Calculated properties

## ZrFeAuIn (P4mm)
PET-OMat-S (machine-learned potential) results
volume: 19 Å³/atom

## NbZrF<sub>6</sub> (Fm-3m), +1.5% biaxial strain in the (001) plane
GGA-PBEsol results
density: 3.444 g/cm³
mean distance to the nearest neighbour: 2.069 Å
shortest distance from Zr to its first shell of neighbours: 2.052 Å
longest distance from Zr to its first shell of neighbours: 2.084 Å
strain normal to the (001) plane: -0.229 %

## ReWSe<sub>4</sub> (P-6m2)
PBE+D3(BJ) results
formation energy: -0.3 eV/atom

## Ge4SSe3 (Pm), at 8 GPa
rev-vdW-DF2 results
theoretical band gap: 0.0 eV
lab value: GeS0.25Se0.75 (alloy, Pnma): band gap 1.27 eV (nanostructure, diffuse reflectance)

## Ta<sub>2</sub>NbTi<sub>2</sub>C<sub>5</sub> (C2/m), +0.75% biaxial strain in the (100) plane
GGA-PBE results
theoretical band gap: 0.0 eV

## AlFeMo (I4mm)
PET-OMat-S (machine-learned potential) results
formation energy: -0.2 eV/atom

## periclase (magnesium oxide)
PBE+D3(BJ) results
theoretical smallest direct gap: 4.811 eV
lab value: band gap 7.8 eV (direct)

## Ga3Al4NAs6 (R3m)
PET-OMAD-S+D3(BJ) (machine-learned potential) results
remark: without LO-TO splitting
highest zone-center phonon frequency: 589 cm-1

## ordered YSc<sub>0.5</sub>In<sub>0.5</sub>N<sub>2</sub> (R3m)
PET-MAD-S 1.6+D3(BJ) (machine-learned potential) results
shear modulus (Hill average): 108.4 GPa
Young's modulus (Hill average): 268.1 GPa
elastic constant C11: 330.2 GPa
elastic constant C12: 96.50 GPa
elastic constant C13: 83.19 GPa
elastic constant C33: 342.0 GPa

## La2Bi (I4/mmm)
GGA-PBE results
theoretical band gap: 0.0 eV

## cubic TiSnO<sub>3</sub>, on the lattice of PbTiO3
r2SCAN+rVV10 results
remark: doubtful
mean electron effective mass: 0.69 m_e

## Ru<sub>2</sub>WNb<sub>2</sub>Ta (P4mm), +0.75% biaxial strain in the (110) plane
rev-vdW-DF2 results
density of states within about 0.2 eV of the Fermi level: 0.869 states/eV per atom

## ZrCe<sub>3</sub>O<sub>8</sub> (C2/m), +0.75% biaxial strain in the (100) plane
GGA-PBEsol results
volume: 13 Å³/atom

## Nb5C2N3 (R-3m), -1% biaxial strain in the (10-10) plane
GGA-PBE results
remark: doubtful
density of states within about 0.2 eV of the Fermi level: 0.415 states/eV per atom

## zinc-blende indium arsenide (F-43m), -1.5% uniaxial strain along [111]
GGA-PBE results
remark: without LO-TO splitting
highest zone-center phonon frequency: 206 cm-1
lab value: unstrained InAs (zincblende, F-43m): highest zone-centre phonon 217.4 cm⁻¹ (300 K, polarized micro-Raman)

## ordered Sn<sub>0.5</sub>Si<sub>0.25</sub>Ge<sub>0.25</sub>O<sub>2</sub> (Pm)
SevenNet-l3i5+D3(BJ) (machine-learned potential) results
volume: 10 Å³/atom

## Ga<sub>3</sub>InN<sub>3</sub>As (P3m1)
GFN1-xTB (tight binding) results
volume: 16 Å³/atom

## cesium hexafluoroniobate (R-3), -1% uniaxial strain along [0001]
HSE06@PBE results
theoretical band gap: 8.2 eV

## Na2Be3S4 (P-6m2), -1.2% biaxial strain in the (0001) plane
GGA-PBE results
mean electron effective mass: 0.58 m_e

## AgW<sub>3</sub> (P2/m)
MACE-MPA-0 (machine-learned potential) results
shear modulus (Hill average): 66.26 GPa
Young's modulus (Hill average): 181.3 GPa

## SnAu<sub>3</sub>Pd (P3m1), -1.5% biaxial strain in the (0001) plane
r²SCAN results
lattice constant a: 4.415 Å
lattice constant c: 5.767 Å
density: 13.92 g/cm³
mean distance to the nearest neighbour: 2.728 Å
shortest distance from Sn to its first shell of neighbours: 2.759 Å
longest distance from Sn to its first shell of neighbours: 3.276 Å

## ordered Cd<sub>2</sub>MnS<sub>1.5</sub>Se<sub>1.5</sub> (P3m1)
revTPSS results
remark: doubtful: it includes the strain energy of another functional's geometry
formation energy: -0.5 eV/atom

## L10 PtNi (P4/mmm)
revPBE results
lowest optical phonon at the zone centre (negative if imaginary): 168.5 cm⁻¹

## AlTaHfC (P-3m1), P-3m1 order with 17% unlike pairs
GGA-PBE results
density of states within about 0.4 eV of the Fermi level: 0.317 states/eV per atom